Simulation summary

When Hf4Co7Ge6 (Im-3m, #229) is calculated with PBE, the unit cell dimension a is 7.839 Å.
When the point defect P_As in tetragonal BaZn2As2 (1-in-10 replacement) is calculated with r²SCAN, the DOS within ~0.4 eV of EF is 0.031 states/eV per atom.
When a neutral N vacancy (next to 1 Al and 2 Ta) in AlTaN2O (Cc) (40-atom cell) is calculated with PBE, the total spin moment ms of the cell is 1 μ_B and the maximum local spin moment is 0.085 μ_B.
We ran r²SCAN on a (110)-oriented surface of zincblende InN (3.5 Å thick) and found that its mean nearest-neighbor separation is 2.051 Å, its film thickness measured between the outermost atomic centers is 1.794 Å and its shortest interatomic distance is 2.051 Å.
When a (100)-oriented surface of ThCoSi3 (I4mm, #107) (8.3 Å thick) is calculated with r²SCAN, the calculated band gap is 0.00 eV.
We ran PBE on HfZrTiGeO8 (P2) (remark: doubtful) and found that its directionally averaged hole effective mass (harmonic mean) is 2.292 mₑ.
When a (111)-oriented surface of Ir2P (Fm-3m, #225) (16.1 Å thick) is calculated with LDA (remark: doubtful: it includes the strain energy of another functional's geometry), the specific surface energy is 2.34 J/m2.
When the (11-20) surface of In2PSb (P3m1) (4.4 Å film) is calculated with PBE (remark: doubtful: it includes the strain energy of another functional's geometry), the specific surface energy is 0.29 J/m2.
We ran HSE06@PBE on a (11-20)-oriented surface of wurtzite InP (P6_3mc, #186) (10.4 Å thick) and found that its calculated band gap is 1.92 eV. Experimentally, InP (P63mc) has a band gap of 1.42 eV (nanostructure, 300 K, photoluminescence).
We ran PBE on Cu (Fm-3m, #225) and found that its unit cell dimension a is 3.633 Å, its crystal density is 8.805 g cm⁻³, its mean nearest-neighbor separation is 2.569 Å and its shortest interatomic distance is 2.569 Å. Measurements on Cu (Fm-3m) find a = 3.6 Å and a density of 8.9 g/cm³ (fcc).
We ran PBE on a (100)-oriented surface of SrCdGeTe4 (P-42m, #111) (12.6 Å thick) and found that its ionization potential is 5.40 eV.
When a (11-20)-oriented surface of InAlO3 (R3m, #160) (8.2 Å thick) is calculated with PBE, the specific surface energy is 1.16 J/m2.
We ran revPBE on Nb substituting for Mo in K3Mo2O7I (P63/mmc) (1 in 4) (remark: doubtful: it includes the strain energy of another functional's geometry) and found that its ΔE_sub is 0.03 eV.
We ran LDA+U on BiNbO4 (I41/amd) and found that its directionally averaged hole effective mass (harmonic mean) is 0.631 mₑ.
When the neutral point defect V_O (next to 2 Hf) in Pb2HfTiO6 (P4mm, #99) (supercell of 30 atoms) is calculated with PBEsol, the mean outward displacement of first-shell atoms from the defect site is 0.168 Å and the largest displacement of a host atom is 0.474 Å.
We ran rev-vdW-DF2 on the point defect N_C in TiNbAlC (P-6m2, #187) (with 25% nitrogen) and found that its DOS within ~0.4 eV of EF is 0.371 states/eV per atom.
When Cd4Mg2S3Se3 (P-3m1, #164) is calculated with r2SCAN+D3(BJ) (remark: doubtful: the average over energy may be far from the value at the Fermi level itself, and can even change the other way), the DOS within ~0.4 eV of EF is 0.034 states/eV per atom.
When the neutral point defect Te_i in 2H-MoTe2 (24-site supercell, μ_Mo at the Mo-rich limit) is calculated with PET-OMAD-S (machine-learned potential) (remark: doubtful: it includes the strain energy of another functional's geometry), the defect formation energy is 3.28 eV.
When Hf2Ti2CN3 (R3m, #160) is calculated with PBE (remark: doubtful: it includes the strain energy of another functional's geometry), the ΔHf is -1.70 eV atom⁻¹.
We ran r²SCAN on the neutral point defect V_S (next to 2 Hf and 1 Ti) in a sheet of Hf2ZrTiS8 (36 atoms per supercell, pure elements as reference) (remark: doubtful: it includes the strain energy of another functional's geometry) and found that its defect formation energy is 3.07 eV.
When Ti2BC (P2_1/m, #11) is calculated with PBEsol, the DOS within ~0.2 eV of EF is 0.412 states/eV per atom.
When a sheet of BN (P-6m2) (1 layer) is calculated with rev-vdW-DF2, the cleavage energy is 0.34 J/m2.
We ran PBEsol on a (11-20)-oriented surface of Cd5S4Se (R3m, #160) (8.3 Å thick) and found that its ionization potential is 5.93 eV.
When Ca3La (Pm-3m, #221) is calculated with PBE+D3(BJ), the calculated band gap is 0.00 eV.